First-principles data

Ti3VC2N2 (R3m) (-4.5% biaxial strain in the (0001) plane, other dimensions held) was studied in DFT-PBEsol, where its mean NN distance equals 2.034 angstrom, its smallest first-neighbour distance of titanium equals 2.031 angstrom and its maximum first-shell Ti–neighbour separation r_max equals 2.071 angstrom.
ordered MoReS3.5Se0.5 (#156) (+4.5% (0001) biaxial strain) was studied in PBE+D3(BJ), where its atomic volume equals 18 Å³ per atom.
Within PBE+U, Tl2Mn3O7 (P-1) is found to have an enthalpy of formation of -1.6 eV atom⁻¹.
Within DFT-PBEsol, SnGeSi2O8 (Imm2) is found to have a unit cell dimension a of 6.164 angstrom, a b of 6.316 angstrom, a cell length c of 5.748 angstrom, a mass density of 5.573 g cm⁻³, a mean NN distance of 1.805 angstrom and a smallest first-neighbour distance of oxygen of 1.753 angstrom.
Within DFT-PBE, KAu3S2 (C2/m) (remark: doubtful) is found to have a hole effective mass mh* harmonically averaged over directions of 1.887 m₀.
RuNi2Cu2 (#12) (+3% (100) biaxial strain) was studied in DFT-PBE, where its magnetic moment per atom equals 0.4 μB/atom.
Experiment gives IrSi (Pnma) a volume of 13.99 Å³/atom (diffraction). Within DFT-PBE, IrSi (iridium monosilicide) (#198) is found to have an atomic volume of 14 Å³ per atom.
Within DFT-PBE, delta-tungsten mononitride (ε = +1.6% along [1-100], all other strain components zero) is found to have a mean NN distance of 2.211 angstrom, a smallest first-neighbour distance of tungsten of 2.211 angstrom and a maximum first-shell W–neighbour separation r_max of 2.222 angstrom.
h-boron nitride (#194) (-3% [1-100] uniaxial strain) was studied in optB88-vdW, where its strain energy per atom equals 22.24 meV per atom and its σ_uniaxial (tensile > 0) equals -26.30 GPa.
ordered Cs0.5Rb0.5PbI3 (#123) was studied in DFT-PBE, where its average electron effective mass equals 0.15 m₀.
Within DFT-PBE, a free-standing 2D crystal of HfS2 (hafnium(IV) sulfide) (uniaxial ε = -1% along the shortest lattice translation) is found to have an IP of 6.4 eV.
In the lab, La (Fm-3m) shows a volume of 37.30 Å³/atom (diffraction). hcp lanthanum metal (#194) was studied in revPBE+D3(BJ), where its atomic volume equals 37 Å³ per atom.
WZrS2Te2 (#187) (+0.5% (0001) biaxial strain) was studied in rVV10, where its unit cell dimension a equals 3.614 angstrom, its cell length c equals 13.08 angstrom, its mass density equals 6.672 g cm⁻³, its mean NN distance equals 2.694 angstrom, its smallest first-neighbour distance of sulfur equals 2.615 angstrom and its maximum first-shell S–neighbour separation r_max equals 2.615 angstrom.
A free-standing 2D crystal of Sb2Te3 (diantimony tritelluride) was studied in DFT-HSE06, where its IP equals 5.3 eV.
Within DFT-PBEsol, CaCu5-type ThNi5 is found to have a magnetic moment per atom of 0.2 μB/atom.
ordered Ba0.5Ca0.5CuSe2 (#123) was studied in DFT-PBE, where its average DOS within approximately ±0.2 eV of the Fermi level equals 0.310 states/eV per atom.
Sr3MgNi4O8 (Pmmm) was studied in DFT-r2SCAN, where its magnetic moment per atom equals 0.0 μB/atom.
Within PBE+U, KNi2F5 (#74) is found to have an enthalpy of formation of -2.4 eV atom⁻¹.
Within HSE06@PBE, Ga3Al4P2As5 (#8) (-2% (010) biaxial strain) is found to have a theoretical E_gap of 1.8 eV.
MgAg2 (#63) was studied in DFT-PBEsol (remark: without LO-TO splitting), where its ω_max(Γ) equals 262 cm^-1.
TlSe (thallium monoselenide) (#140) was studied in PET-OMAD-S (machine-learned potential), where its atomic volume equals 26 Å³ per atom.
ordered Hf0.5Ti0.5NbO4 (#35) (+3% (010) biaxial strain) was studied in LAK (remark: doubtful), where its spin polarisation of the electronic states near the Fermi level equals 93.25 %.
ordered SnS0.75Se1.25 (#156) was studied in PBE+D3(BJ) (remark: doubtful), where its average DOS within approximately ±0.4 eV of the Fermi level equals 0.393 states/eV per atom.
Experiment gives CrN (Fm-3m) an ordered moment of 2.4 μB (for Cr, in the orthorhombic phase below the Néel point, by neutron diffraction). rock-salt CrN (Fm-3m) was studied in DFT-PBE (remark: not the ground state), where its average DOS within approximately ±0.2 eV of the Fermi level equals 1.222 states/eV per atom, its average electron speed at the Fermi level equals 2.335 10⁵ m/s, its spin polarisation of the electronic states near the Fermi level equals 63.95 % and its maximum spin magnetic moment on a single atom equals 1.807 μB.